Calculated properties

CdMnBa$_{2}$O$_{4}$ in P4/mmm / GGA-PBEsol / unit cell dimension a 3.852 angstrom / lattice constant c 9.163 angstrom / crystallographic density D$_{x}$ 6.179 g/cm³ / average nearest-neighbour interatomic distance 2.217 angstrom / min. O–1NN distance 1.926 angstrom / maximum first-shell O–neighbour separation r$_{max}$ 1.931 angstrom
InMgS$_{2}$I in P2/m / PBE+rVV10L / electron effective mass m* 0.18 m_0
CuK$_{5}$Sb$_{2}$ in R$\bar{3}$m, biaxially strained by +2.4% in the (0001) plane / WC / calculated bandgap 0.73 eV
HfZrCN in Cm, biaxially strained by +1% in the (010) plane / r²SCAN / mean atomic volume 12.5 Å3/atom
InBi$_{2}$Sb$_{3}$S$_{9}$, ultrathin sheet / r2SCAN+rVV10 (remark: doubtful: it includes the strain energy of another functional's geometry) / formation enthalpy -0.39 eV per atom
RuB$_{2}$ in Pmmn, under biaxial strain of +2.4% in the (001) plane, other dimensions fixed / r²SCAN / average nearest-neighbour interatomic distance 1.976 angstrom / min. Ru–1NN distance 2.164 angstrom / maximum first-shell Ru–neighbour separation r$_{max}$ 2.291 angstrom
HgPbSe$_{2}$ in P3m1 / DFT-LDA / mean atomic volume 32.0 Å3/atom
Al$_{2}$YInN$_{4}$ in P$\bar{4}$2m / GGA-PBE / Debye temperature Θ$_{D}$ from the average sound velocity 481.1 K
calcite-type InBO$_{3}$, biaxially strained by -4.5% in the (10$\bar{1}$0) plane / PET-OMAD-S (machine-learned potential) / strain-induced change in total energy 34.64 meV/atom / average in-plane stress (σ$_{xx}$ + σ$_{yy}$)/2 (tensile > 0) -11.99 GPa
Be$_{2}$MgP$_{2}$ in P$\bar{3}$m1 / GGA-PBEsol / crystallographic density D$_{x}$ 2.465 g/cm³ / average nearest-neighbour interatomic distance 2.289 angstrom / unit cell dimension a 3.625 angstrom / lattice constant c 6.174 angstrom / average distance from the P site to its 4 nearest neighbors 2.201 angstrom; vs observed: a = 3.65, c = 6.222 Å (Guinier X-ray powder diffraction)
HfSn$_{3}$F$_{10}$ in Pmmm / SevenNet-0 (machine-learned potential) (remark: without LO-TO splitting) / highest optical phonon frequency at Γ 498 cm^-1
GaInNAs in Pm, under biaxial strain of +1% in the (001) plane, other dimensions fixed / MACE-MPA-0 (machine-learned potential) / strain-induced change in total energy 1.951 meV/atom / average in-plane stress (σ$_{xx}$ + σ$_{yy}$)/2 (tensile > 0) 1.576 GPa
WMoO$_{5}$ in Amm2 / vdW-DF / mean atomic volume 13.8 Å3/atom
WTiGe in P$\bar{6}$2m, biaxially strained by -1% in the (11$\bar{2}$0) plane / r²SCAN / calculated bandgap 0.00 eV
WMoS4 in R3m, +2.4% biaxial strain in the (0001) plane, other dimensions held / GFN1-xTB (tight binding) (remark: doubtful: it relaxed to a cell whose proportions differ from the given one's by over 8%) / direction-averaged hole mass m$_{h}$ (harmonic mean) 0.631 m_0 / strain-induced change in total energy 12.88 meV/atom / average in-plane stress (σ$_{xx}$ + σ$_{yy}$)/2 (tensile > 0) 4.825 GPa
Zn$_{3}$CaO$_{4}$ in Amm2, biaxially strained by +2% in the (010) plane / mBJ / calculated bandgap 3.03 eV
Cd$_{2}$TeSe in Cm, uniaxial strain ε = +1.5% along [010] / r2SCAN+D3(BJ) / electron effective mass m* 0.09 m_0
vacancy-ordered double perovskite Cs2SnCl6 in Fm-3m, -1% biaxial strain in the (001) plane / PBE0@PBE / calculated smallest direct gap 4.676 eV; vs observed: unstrained Cs2SnCl6 (cubic vacancy-ordered double perovskite, Fm-3m): optical gap 3.97 eV (powder, UV-visible reflectance/absorption)
SnGe2Te3 in Cm / GGA-PBE / min. Te–1NN distance 2.851 angstrom / maximum first-shell Te–neighbour separation r$_{max}$ 3.410 angstrom
MoWS$_{2}$Se$_{2}$ in Pm, biaxially strained by -1.5% in the (001) plane / GFN1-xTB (tight binding) / mean atomic volume 17.7 Å3/atom
Sn$_{3}$SiSe$_{8}$ in P$\bar{3}$m1 / MACE-MPA-0+D3(BJ) (machine-learned potential) / lowest optical phonon frequency at Γ (imaginary shown as negative) 13.94 cm^-1
GaInY$_{2}$O$_{6}$ in P$\bar{6}$m2 / GGA-PBEsol / c$_{13}$ 127.0 GPa / c$_{33}$ 223.2 GPa / c$_{44}$ 79.76 GPa / Poisson's ratio from the Hill-averaged bulk and shear moduli 0.325 / aggregate compressional wave velocity V$_{P}$ 6.561 km s⁻¹ / polycrystalline transverse sound velocity 3.338 km s⁻¹
cubic Mg$_{2}$Si / GGA-PBE / bulk modulus K 55 GPa; vs observed: bulk modulus 55 GPa (Voigt average from measured stiffnesses)
BiSbSe$_{3}$, ultrathin sheet / r²SCAN (remark: doubtful) / electron affinity χ 4.94 eV
Hg$_{2}$SSe in P$\bar{4}$m2, +1% strain along [001], no Poisson relaxation / GGA-PBE / lowest optical phonon frequency at Γ (imaginary shown as negative) 20.55 cm^-1
GaBAsSb in Immm / PET-OMAD-S (machine-learned potential) / formation enthalpy 0.73 eV per atom
HfSnZn2O6 in R3 / GGA-PBEsol / electron effective mass m* 0.27 m_0
Si$_{4}$C$_{3}$Ge in Amm2 / PET-MAD-S 1.6 (machine-learned potential) / formation enthalpy 0.15 eV per atom
Si$_{3}$GeSn$_{2}$ in Imm2, biaxially strained by -1% in the (001) plane / GGA-PBE / strain-induced change in total energy 1.948 meV/atom / average in-plane stress (σ$_{xx}$ + σ$_{yy}$)/2 (tensile > 0) -1.112 GPa
LaBiFe2O6 in R3 / GGA-PBE / mean atomic volume 12.6 Å3/atom
GeWO$_{5}$ in I4mm, at 2 GPa / GGA-PBE / unit cell dimension a 5.092 angstrom / lattice constant c 8.801 angstrom / crystallographic density D$_{x}$ 4.897 g/cm³ / average nearest-neighbour interatomic distance 1.814 angstrom / min. O–1NN distance 1.800 angstrom / maximum first-shell O–neighbour separation r$_{max}$ 1.865 angstrom
CaRb$_{2}$H$_{2}$Cl$_{2}$ in P4/mmm, cell parameters taken from K$_{2}$CaH$_{2}$Cl$_{2}$ / DFT-LDA / calculated smallest direct gap 3.379 eV